DFT results

revTPSS predicts that Sr2BN2I (R-3m, rhombohedral) has a ΔE_f of -1.34 eV atom⁻¹.
PBEsol gives MgCdSnS3 (magnesium cadmium tin sulfide) (P3m1, trigonal) (+0.5% equibiaxial strain in (11-20)) a lowest zone-center optical phonon frequency (negative if imaginary) of 65.19 cm-1.
HISS predicts that Mn3Pb (Pm-3m) (remark: not the ground state) has a net spin moment of 3.44 μ_B/atom.
WC predicts that HfTaV2Ge2 (hafnium tantalum vanadium germanide) (P4mm, tetragonal) has a theoretical VBM–CBM gap of 0.00 eV.
PET-OMAD-S (machine-learned potential) gives RbLi2PBr6 (R-3, rhombohedral) an elastic stiffness constant C44 of 4.52 GPa, a VRH Poisson's ratio of 0.271, a polycrystalline P-wave velocity of 2.660 km s⁻¹, an aggregate shear-wave velocity V_S of 1.492 km s⁻¹ and a Debye temperature from elastic constants of 158.1 K.
PBEsol predicts that the Ba-Mg-Zn compound BaMg2Zn (R3m, rhombohedral) has a Debye temperature from elastic constants of 196.9 K.
mTASK predicts that ScIn3GaN5 (scandium indium gallium nitride) (R3m, rhombohedral) (-1.5% equibiaxial strain in (0001)) has a theoretical minimum direct band gap of 1.259 eV.
GFN1-xTB (tight binding) gives Ga3AlSbP3 (Pm, monoclinic) an average volume per atom of 23.4 Å3/atom.
PBEsol predicts that YAu2Al3 (P6/mmm) has a bulk modulus of 114 GPa.
HSE06 predicts that the Mg-Cu-In compound Mg3Cu2In (P4/mmm, tetragonal) (-0.75% equibiaxial strain in (001)) (remark: doubtful: this method may have relaxed the cell to another structure than the given one; without LO-TO splitting) has a highest Γ-point phonon frequency of 255 cm-1.
PET-OMAD-S (machine-learned potential) predicts that YB2C2 (I4/mcm, tetragonal) has a modulus of rigidity (Hill average) of 123.0 GPa, a Young's modulus (Voigt–Reuss–Hill average) of 301.1 GPa, an elastic stiffness constant C11 of 511.8 GPa, an elastic stiffness constant C12 of 197.2 GPa, an elastic stiffness constant C13 of 55.43 GPa and an elastic stiffness constant C33 of 210.8 GPa. When YB2C2 (P4/mbm) is measured, the shear modulus is 87 GPa (polycrystal) and the Young's modulus is 207 GPa (polycrystal).
rMS-RPBEl gives ScAuOSe (Cmme, orthorhombic) (remark: doubtful: it includes the strain energy of another functional's geometry) a ΔE_f of -1.65 eV atom⁻¹.
PBEsol predicts that Y2AgCu (P4/mmm) has a lowest zone-center optical phonon frequency (negative if imaginary) of 30.96 cm-1, a phonon contribution to the basal-plane electrical resistivity at room temperature of 19.28 uOhm cm, an e-ph resistivity at room temperature (I ∥ c) of 19.16 uOhm cm, an electron-phonon coupling strength λ of 0.373 and an electronic mean free path at room temperature of 6.589 nm.
r²SCAN predicts that ordered SrS0.25Se0.75 (P4/mmm, tetragonal) (remark: without LO-TO splitting) has a highest Γ-point phonon frequency of 225 cm-1.
LDA predicts that SrAlZn2Si2 (strontium aluminum zinc silicide) (P-3m1, trigonal) has a density of electronic states g(E) within roughly 0.2 eV on either side of the Fermi level of 0.280 states/eV per atom.
HSE06 gives RbZnAlBr6 (P312) a theoretical VBM–CBM gap of 4.65 eV.